DFT results

At the LDA level, plutonium monosilicide (Fm-3m, cubic) (remark: not the ground state) shows a cell volume per atom of 22.2 Å3/atom. In experiments on PuSi (Pnma), the volume is 21.85 Å³/atom (diffraction).
According to MVS, SrSn3Ti4O12 (Amm2) (at 16 GPa) (remark: doubtful) has a conduction-band effective mass of 0.90 m0.
According to r2SCAN+rVV10, triiron tetraselenide (C2/m, monoclinic) has a magnetic moment per atom of 0.62 μB/atom. In the lab, it shows a saturation moment per atom of 0.0986 μB (ordered NiAs type).
At the r2SCAN-L level, GaInB<sub>2</sub>As<sub>4</sub> (Cm, monoclinic) (at 10 gigapascals) shows a cell volume per atom of 17.4 Å3/atom.
According to r2SCAN, Mg<sub>3</sub>Cd<sub>5</sub>Se<sub>6</sub>Te<sub>2</sub> (R3m, rhombohedral) has a cell volume per atom of 29.4 Å3/atom.
According to AM05, Bi<sub>3</sub>Cd<sub>4</sub>Cs (P4/mmm, tetragonal) has a cell volume per atom of 33.4 Å3/atom.
According to HSE06, Cr<sub>3</sub>Sr<sub>2</sub>As<sub>2</sub>O<sub>2</sub> (I4/mmm, tetragonal) (ferromagnetic (100) planes stacked antiferromagnetically) has a calculated bandgap energy of 0.00 eV.
According to r2SCAN, Ir<sub>3</sub>Nb<sub>3</sub>Ge<sub>2</sub>Si (P-62m, hexagonal) (remark: doubtful: the average over energy may be far from the value at the Fermi level itself, and can even change the other way) has a D(E) averaged from about 0.2 eV below to about 0.2 eV above E<sub>F</sub> of 0.858 states/eV per atom.
At the SevenNet-0 (machine-learned potential) level, PtCs<sub>4</sub>O<sub>4</sub> (C2/m, monoclinic) (remark: without LO-TO splitting) shows a maximum zone-center phonon frequency (no LO-TO splitting) of 561 1/cm.
At the PBEsol level, PbSiOSe2 (P212121) shows a G<sub>VRH</sub> of 14.57 GPa, a VRH Young's modulus of 38.19 GPa, a Poisson's ratio (Voigt–Reuss–Hill average) of 0.311, a polycrystalline longitudinal elastic wave velocity v<sub>l</sub> of 3.087 km/s and a transverse sound velocity v<sub>t</sub> of the polycrystalline aggregate of 1.617 km/s.
According to mBJ, Sc<sub>2</sub>Se<sub>2</sub>Te (Immm, orthorhombic) (under biaxial strain of -0.5% in the (001) plane) has a reciprocal of the direction-averaged inverse hole effective mass of 0.282 m0.
At the PBEsol level, Ag<sub>2</sub>C<sub>2</sub>N<sub>2</sub>SeS (Pm, monoclinic) shows a calculated lowest direct bandgap of 2.274 eV.
According to TASK, Mn2IrCo2PdGa2 (P-4m2) (at 4 GPa) has a D(E) averaged from about 0.2 eV below to about 0.2 eV above E<sub>F</sub> of 0.382 states/eV per atom, an electron spin polarization in an energy window around E<sub>F</sub> of -17.39 % and a maximum local spin moment of 3.777 μB.
According to mBJ, Sc<sub>2</sub>GeO<sub>4</sub> (Fd-3m, cubic) has a reciprocal of the direction-averaged inverse hole effective mass of 1.372 m0.
At the r2SCAN level, Ge<sub>4</sub>S<sub>3</sub>Te (C2/m, monoclinic) (remark: doubtful: the gap is so narrow that the bands may be inverted) shows a conduction-band effective mass of 0.16 m0.
According to PBEsol, Zr3CN2 (P63/mmc) has an E<sub>form</sub> of -1.53 eV atom⁻¹.